DFT results

Within HSE06 hybrid DFT, Y2MoO3(SeO3)3 (P-1, No. 2) is found to have an electronic dielectric constant of 3.81, an optical refractive index of 1.95, a refractive index anisotropy (Δn) of 0.151, a reflectance in the transparent region below the gap of 0.104 and an electronic polarizability αe of 27.4 Å³ per formula unit. Within r2SCAN and r2SCAN+rVV10, MgCl2·H2O (Pnma, No. 62) is found to have an electronic dielectric constant of 2.57, an ionic contribution to the dielectric constant of 3.20, an optical refractive index of 1.60, a refractive index anisotropy (Δn) of 0.028, a reflectance in the transparent region below the gap of 0.054 and an electronic polarizability αe of 7.35 Å³ per formula unit. Within HSE06 hybrid DFT, LaIrSbO6 (P312, No. 149) is found to have an electronic dielectric constant of 4.40, an optical refractive index of 2.10, a refractive index anisotropy (Δn) of 0.243, a reflectance in the transparent region below the gap of 0.125 and an electronic polarizability αe of 15.9 Å³ per formula unit. SrMoF5 (C2/c, No. 15) was studied in r2SCAN+U and HSE06, where its electronic dielectric constant equals 2.13, its ionic contribution to the dielectric constant equals 2.96, its optical refractive index equals 1.46, its refractive index anisotropy (Δn) equals 0.012, its reflectance in the transparent region below the gap equals 0.035 and its electronic polarizability αe equals 8.02 Å³ per formula unit. Within HSE06 hybrid DFT, Rb2Te (P63/mmc, No. 194) is found to have an electronic dielectric constant of 3.99, an optical refractive index of 2.00, a refractive index anisotropy (Δn) of 0.028, a reflectance in the transparent region below the gap of 0.111 and an electronic polarizability αe of 14.7 Å³ per formula unit. CsFeBr4 (Pnma, No. 62) was studied in r2SCAN+U+rVV10 and HSE06 (remark: has imaginary modes), where its electronic dielectric constant equals 3.16, its optical refractive index equals 1.78, its refractive index anisotropy (Δn) equals 0.005, its reflectance in the transparent region below the gap equals 0.078, its electronic polarizability αe equals 22.0 Å³ per formula unit and its frequency of the highest polar LO mode equals 318 cm-1. SrPdRuO6 (P312, No. 149) was studied in HSE06 hybrid DFT, where its electronic dielectric constant equals 6.85, its optical refractive index equals 2.62, its refractive index anisotropy (Δn) equals 0.963, its reflectance in the transparent region below the gap equals 0.200 and its electronic polarizability αe equals 19.6 Å³ per formula unit. In the lab, MnS (Fm-3m) shows an electronic permittivity of 6.8 (powder, analysis of reststrahlen reflectance) and a refractive index of 2.7 (alabandite, at 671 nm). α-MnS (Fm-3m, No. 225) was studied in HSE06 hybrid DFT, where its electronic dielectric constant equals 7.02, its optical refractive index equals 2.65, its refractive index anisotropy (Δn) equals 0.000, its reflectance in the transparent region below the gap equals 0.204 and its electronic polarizability αe equals 5.50 Å³ per formula unit. Within r2SCAN meta-GGA, LuNbO4 (P2/c) is found to have an electronic dielectric constant of 4.69, an ionic contribution to the dielectric constant of 13.0, an optical refractive index of 2.17, a refractive index anisotropy (Δn) of 0.076, a reflectance in the transparent region below the gap of 0.136 and an electronic polarizability αe of 9.31 Å³ per formula unit. Within PBEsol+U, Cu5MnF12 (C2/m) is found to have an electronic dielectric constant of 3.02, an ionic contribution to the dielectric constant of 4.03, an optical refractive index of 1.74, a refractive index anisotropy (Δn) of 0.133, a reflectance in the transparent region below the gap of 0.073 and an electronic polarizability αe of 20.2 Å³ per formula unit. Rb2SrV4O12 (P4/nbm, No. 125) was studied in HSE06 hybrid DFT, where its electronic dielectric constant equals 2.93, its optical refractive index equals 1.71, its refractive index anisotropy (Δn) equals 0.041, its reflectance in the transparent region below the gap equals 0.069 and its electronic polarizability αe equals 31.4 Å³ per formula unit. Within HSE06 hybrid DFT, Sr3ScP3 (Pnma) is found to have an electronic dielectric constant of 6.79, an optical refractive index of 2.60, a refractive index anisotropy (Δn) of 0.033, a reflectance in the transparent region below the gap of 0.198 and an electronic polarizability αe of 30.4 Å³ per formula unit.